MgO₃Sn₂ in P3m1 by HSE06 hybrid DFT -> calculated smallest direct gap 2.258 eV
AsBe₂P₃Si₂ in C2 by GGA-PBEsol -> calculated smallest direct gap 0.964 eV
Ag₂AlGaSSe₃ in P1 by M06-HF -> calculated smallest direct gap 7.280 eV
C40H24S2 in P-1 by MN12-SX -> calculated smallest direct gap 1.255 eV; vs measured: C40H24S2 (P-1): optical gap = 1.81 eV (film, UV-vis absorption onset)